Crystal, Symmetry, System, Theory, Remark, Result, observed
tetragonal Ag1 Cu1 S4 Sc2, I-42m, -, r2SCAN+D3(BJ), -, mean electronic dielectric constant ε∞ 6.825; n∞ (orientational average) 2.612, -
rhombohedral Ba2 Ca1 O8 Ta2, R-3m, -, PBEsol, -, mean electronic dielectric constant ε∞ 3.765; n∞ (orientational average) 1.940; signed birefringence (nε − nω) 0.062, -
NaLiZnGeSe4, Pc, -, PBEsol, -, mean electronic dielectric constant ε∞ 5.772; n∞ (orientational average) 2.402, -
monoclinic Al1 In3 O8 Sn1, Cm, -, PBEsol, -, mean electronic dielectric constant ε∞ 4.144; n∞ (orientational average) 2.036, -
SrCaSn2TeS3, Pm, -, PBEsol, doubtful, mean electronic dielectric constant ε∞ 8.948; n∞ (orientational average) 2.991, -
chalcopyrite AgGaS2, I-42d, -, PBEsol, doubtful, mean electronic dielectric constant ε∞ 7.594; n∞ (orientational average) 2.756, "electronic permittivity = 5.7 (optical reflectivity), refractive index = 2.32 (chalcopyrite)"
monoclinic Au1 Br2 Cl1 Cs4, P2/m, -, r2SCAN, -, mean electronic dielectric constant ε∞ 2.672; n∞ (orientational average) 1.635, -
tetragonal Al1 I4 Li1, I-4, -, r2SCAN+D3(BJ), -, mean electronic dielectric constant ε∞ 3.208; n∞ (orientational average) 1.791; signed birefringence (nε − nω) 0.023, -
rhombohedral F6 Pb1 Pd1, R-3, "+2% biaxial strain in the (0001) plane, other dimensions held", SG4, -, mean electronic dielectric constant ε∞ 3.766; n∞ (orientational average) 1.941, -
RbHI2, I4/mcm, -, r2SCAN+D3(BJ)-ATM, -, mean electronic dielectric constant ε∞ 3.262; n∞ (orientational average) 1.806; signed birefringence (nε − nω) -0.251, -
rhombohedral Br6 In1 Li2 Rb1, R-3, -, PBEsol, -, mean electronic dielectric constant ε∞ 3.097; n∞ (orientational average) 1.760; signed birefringence (nε − nω) -0.178, -
trigonal Ag3 Rb1 Se1 Te1, P3m1, -, PBEsol, -, mean electronic dielectric constant ε∞ 5.864; n∞ (orientational average) 2.421, -